## intermetallic Rh8Pt in I4/mmm, No. 139, (110) surface plane, 11.4 Å film
HSE06 results
N(E) within ~0.2 eV of E_F: 0.939 states/eV per atom

## tetragonal Y2Ge2O7
r2SCAN results
volume per atom: 13.1 Å^3/atom
experiment: volume = 13.02 Å³/atom (diffraction)